Computed values

Task: estimate the r²SCAN result for Fe<sub>2</sub>Al<sub>3</sub> (001) (I4/mmm).
Answer: γ<sub>surf</sub> 1.21 J m⁻²

Q: What does r²SCAN give for ZnSn(BO<sub>3</sub>)<sub>2</sub> (0001) (R-3)?
A: The ionization potential is 6.46 eV.

Task: estimate the r²SCAN result for Ca<sub>2</sub>Ga<sub>7</sub>Ge (110) (P-4m2).
Answer: γ<sub>surf</sub> 0.63 J m⁻²

Task: estimate the r²SCAN result for SrInAl (C2/m).
Answer: formation energy from the elements -0.45 eV atom⁻¹

Task: estimate the BEEF-vdW against the same mixture relaxed again result for orthorhombic NaClO<sub>4</sub> (Cmcm) (compare: mixture) (remark: relaxed again to a volume 9% larger than its try's).
Answer: formation energy from competing phases (BEEF-vdW) 181 meV atom⁻¹

Task: estimate the r²SCAN result for half-Heusler TiRhSb (210) (F-43m).
Answer: γ<sub>surf</sub> 1.85 J m⁻²

Task: estimate the r2SCAN+rVV10 result for the (211) surface of AgTe3 (Im-3m).
Answer: γ<sub>surf</sub> 0.42 J m⁻²

Q: What does r2SCAN+rVV10 give for Ga<sub>4</sub>Ge<sub>3</sub>O<sub>12</sub> (P-1)?
A: The density ρ is 6.23 g/cm3 and the cohesive energy is 4.99 eV atom⁻¹.

Q: What does r²SCAN give for the (21-1) surface of ReRh2Pt2 (C2/m)?
A: The γ<sub>surf</sub> is 2.22 J m⁻².

Task: estimate the derived from the RPA on the volume (on r2SCAN's orbitals) result for MnCoSi<sub>2</sub> (P2<sub>1</sub>).
Answer: ρ<sub>RPA</sub> 6.25 g/cm3

Task: estimate the HSE06, with r2SCAN's spin-orbit correction result for monoclinic Ba<sub>2</sub>BiTaO<sub>6</sub> (light: sun, lifetime: 1, gap: HSE06, bands: semilocal, hole mobility: 0.98) (remark: with an input set by hand).
Answer: theoretical bandgap of the PV cell absorber 2.95 eV
As measured, Ba2BiTaO6 (R-3) has a band gap of 3.2 eV (film, 40 nm, optical absorption).

Task: estimate the r2SCAN+rVV10, at 300 K with vibrations result for K<sub>2</sub>NaInSb<sub>2</sub> (Cmce).
Answer: equilibrium volume at 300 K (r2SCAN + phonons) 34.01 Å3/atom

Task: estimate the r2SCAN+rVV10 result for SbSBr (Pnma).
Answer: bulk elastic modulus 24 GPa

Task: estimate the HSE06 result for SbO<sub>2</sub>(OH) (P2<sub>1</sub>/c).
Answer: theoretical bandgap 3.66 eV

Q: What does r²SCAN give for LiAs (P21/c)?
A: The reaction energy ΔE<sub>rxn</sub> for loss of As(s) is 0.07 eV per As atom and the weight loss as arsenic in the first decomposition step is 61.0 %.

Q: What does r²SCAN give for the (100) surface of MgHgSn2P4 (I-4)?
A: The ionization potential is 5.28 eV.